DFT results

PBE+D3(BJ) gives trigonal FSbTa [P3m1, No. 156] a near-Fermi-level density of states (DOS, window half-width ≈ 0.2 eV) of 0.369 states/eV per atom and an avg. Fermi velocity vF of 5.914 10⁵ m/s.
PBE predicts that rhombohedral MoS₈Sn₃ [R3̄m, No. 166] (+2% biaxial strain parallel to (0001)) has an a-axis lattice constant of 7.650 Å, a c-axis length of 17.62 Å, a crystallographic density Dx of 3.952 g/cm³, a ⟨dNN⟩ of 2.518 Å, a minimum first-shell coordination distance d_min of Sn of 2.629 Å and a d_max from Sn to its first coordination shell of 2.653 Å.
PET-MAD-S 1.6 (machine-learned potential) predicts that hexagonal BaSb₂ [P6/mmm, No. 191] has an elastic constant C44 of 9.72 GPa, a Poisson's ratio (Voigt–Reuss–Hill average) of 0.349, a longitudinal acoustic velocity (polycrystalline average) of 2.978 km/s, a transverse sound velocity vt of the polycrystalline aggregate of 1.435 km/s and a Debye characteristic temperature from elastic data of 144.5 K.
HSE06 gives a sheet of PtS₄Sn (uniaxially strained by +3% along a shortest lattice vector) a valence band maximum below the vacuum level of 6.93 eV.
PBEsol predicts that orthorhombic B₃In₂N₄P [Imm2, No. 44] has a volume per atom of 10.5 Å³ per atom.
PBE gives orthorhombic ordered Sn₀.₁Ge₀.₉ [Imm2, No. 44] an enthalpy of formation of 0.02 eV per atom.
PBEsol predicts that tetragonal N₅Sc₃Y₂ [I4/mmm, No. 139] has a bulk modulus B of 188 GPa.
PBE predicts that orthorhombic NiPdPtRu₃ [Pmm2, No. 25] ((001) in-plane biaxial strain of +2%, no out-of-plane cell relaxation) has a ⟨dNN⟩ of 2.575 Å, a minimum first-shell coordination distance d_min of Pd of 2.611 Å and a d_max from Pd to its first coordination shell of 2.784 Å.
PBE predicts that SrCuO2 [Cmcm] (-1.5% biaxial strain in the (001) plane) has an a-axis lattice constant of 3.595 Å, a length of lattice vector b of 15.95 Å, a c-axis length of 4.028 Å, a crystallographic density Dx of 5.266 g/cm³, a ⟨dNN⟩ of 2.023 Å and a minimum first-shell coordination distance d_min of O of 1.885 Å. As measured, SrCuO2 (Cmcm) has a = 3.58, b = 16.33, c = 3.92 Å (on the paper's own axes). As measured, unstrained SrCuO2 (Cmcm) has a density of 5.32 g/cm³ (single crystal, X-ray density).
AM05 predicts that tetragonal CaO₉Sr₂Ti₃ [P4/mmm, No. 123] (pressure: 3 GPa) (remark: doubtful) has a harmonic mean of the directional hole effective masses of 1.110 mₑ.
PBE predicts that monoclinic Ni₂PdPtSi₄ [Pm, No. 6] (-1% biaxial strain parallel to (001)) has an a-axis lattice constant of 5.357 Å, a length of lattice vector b of 3.438 Å, a c-axis length of 5.937 Å, a crystallographic density Dx of 8.066 g/cm³, a ⟨dNN⟩ of 2.358 Å and a minimum first-shell coordination distance d_min of Pd of 2.349 Å.
PBEsol gives Ru2Pd5Ge2Si2 [P3m1] (on the lattice of Ru2Ni5Ge2Si2) a near-Fermi-level density of states (DOS, window half-width ≈ 0.4 eV) of 0.381 states/eV per atom.